First-principles data

Formula & Symmetry & Theory & Result & expt. \\
\hline
Mg1 O3 Zn2 & Cmc2_1, No. 36 & r²SCAN & crystallographic density D_x 4.75 g/cm3; energy above the lowest-energy combination of other phases 34 meV/atom; E_coh per atom 4.23 eV/atom & - \\
(114) Cu1 Pd3 surface & I4/mmm, No. 139 & r²SCAN & adsorption energy E_ads of F at the r2SCAN level 0.13 eV & - \\
Hf2 Re1 Rh1 & Fm-3m, No. 225 & r²SCAN & crystallographic density D_x 15.57 g/cm3; energy above the lowest-energy combination of other phases 25 meV/atom; E_coh per atom 7.15 eV/atom; N(E_F) 0.20 per eV per atom & - \\
(001) Ag2 Li4 Mg2 Na3 Sr1 Te8 surface & Pm, No. 6 & r²SCAN & specific surface energy 0.22 J/m^2 & - \\
Al2 Cr3 N6 & P6_322, No. 182 & r²SCAN & atomic volume 8.4 Å3/atom & - \\
Si1 V1 Zr1 & I4/mmm, No. 139 & r²SCAN & atomic volume 16.5 Å3/atom & Si1 V1 Zr1 (P4/nmm): volume = 16.41 Å³/atom (diffraction) \\
Re1 Ta4 & I4/m, No. 87 & r²SCAN & G 90 GPa; elastic modulus 239 GPa & - \\
(10-13) hexagonal TaSi2 surface & - & r²SCAN & specific surface energy 2.32 J/m^2 & - \\